Sn2GeSi [R3m], +1.2% biaxial strain in the (0001) plane by GFN1-xTB (tight binding) -> volume 28.2 Å³ per atom
FeAsS [P21/c] by PBE (remark: doubtful) -> volume 14.5 Å³ per atom [observed: volume = 14.62 Å³/atom (diffraction)]
InGa2N3 [#156] by GFN1-xTB (tight binding) -> volume 14.2 Å³ per atom
CaMgCoF6 [#163] by PBE+U -> volume 13.2 Å³ per atom
wurtzite aluminum nitride, +1% axial strain in the [1-100] direction by PET-OMAD-S (machine-learned potential) -> volume 10.5 Å³ per atom [observed: unstrained AlN (P63mc): volume = 10.43 Å³/atom (diffraction)]
RuCu2Al6 [#65] by PBE -> volume 16.6 Å³ per atom
ζ-Nb4C3 by PBEsol -> volume 12.2 Å³ per atom
TaWC2 [Imm2] by SevenNet-0 (machine-learned potential) -> volume 11.1 Å³ per atom
Hg2Zn5S6Se [#160] by Stillinger-Weber (force field) -> volume 21.6 Å³ per atom
ordered Mg0.5Zn0.5O [#26], -0.8% axial strain in the [100] direction by PBEsol -> volume 11.8 Å³ per atom
CsSnBr2I [#38], -1% axial strain in the [001] direction by PBEsol -> volume 40.8 Å³ per atom
ordered In0.5Al0.5P [#46] by SevenNet-l3i5 (machine-learned potential) -> volume 23.5 Å³ per atom
ordered W0.5Mo0.5S2 [#6], (001) in-plane biaxial strain of +2.25% by PBE+D3(BJ) -> volume 17.9 Å³ per atom
orthorhombic palladium monogermanide, -0.5% axial strain in the [100] direction by PBE -> volume 16.5 Å³ per atom [observed: unstrained PdGe (Pnma): volume = 15.75 Å³/atom (diffraction)]
GeBi2Sb2Te7 [#156] by rev-vdW-DF2 -> volume 32.5 Å³ per atom
Pb2TiSnO6 [#25] by PBEsol -> volume 13.1 Å³ per atom
Nd2Co3Al9 [Cmcm] by PBE -> volume 16.4 Å³ per atom
stannite copper zinc germanium selenide by PET-MAD-S 1.6 (machine-learned potential) -> volume 21.8 Å³ per atom [observed: volume = 21.73 Å³/atom (diffraction)]
M'-type yttrium tantalate by MACE-MPA-0 (machine-learned potential) -> volume 12.7 Å³ per atom [observed: volume = 12.25 Å³/atom (diffraction)]
tetragonal CsO2 [I4/mmm], -2% biaxial strain in the (001) plane by r²SCAN -> volume 22.2 Å³ per atom [observed: unstrained CsO2 (I4/mmm): volume = 24.55 Å³/atom (diffraction)]
Ti2Ru4PtAl3 [#160], -1.5% axial strain in the [0001] direction by PBE -> volume 14.0 Å³ per atom
MgNa2SnSe4 [#12] by PBEsol -> volume 23.4 Å³ per atom
w-boron arsenide by PET-MAD-S 1.6 (machine-learned potential) -> volume 13.7 Å³ per atom [observed: BAs (F-43m): volume = 13.63 Å³/atom (diffraction)]
Rh6PbGe [#187] by PBE -> volume 15.4 Å³ per atom
Ga5AlP6 [#156] by GFN1-xTB (tight binding) -> volume 22.3 Å³ per atom
Hf4Ni7Ge6 [#229], +1.6% axial strain in the [001] direction by PBEsol -> volume 14.1 Å³ per atom
ordered Ga0.75Al0.25N [#215], (001) in-plane biaxial strain of +2% by PET-OMat-S (machine-learned potential) -> volume 11.7 Å³ per atom
Ga3Al2As4Sb [R3m], -1.6% biaxial strain in the (0001) plane by PET-MAD-S 1.6 (machine-learned potential) -> volume 23.5 Å³ per atom
ordered Cd0.5Zn0.5Se [#160], (0001) in-plane biaxial strain of +1% by PET-OMAD-S+D3(BJ) (machine-learned potential) -> volume 24.7 Å³ per atom
ZnCdRh4O8 [F-43m] by MACE-MPA-0 (machine-learned potential) -> volume 12.1 Å³ per atom
Ta2S5 [#12] by RPBE -> volume 32.0 Å³ per atom
Ag3AuCu2Sn2 [#38], (001) in-plane biaxial strain of -2.25% by rSCAN -> volume 17.2 Å³ per atom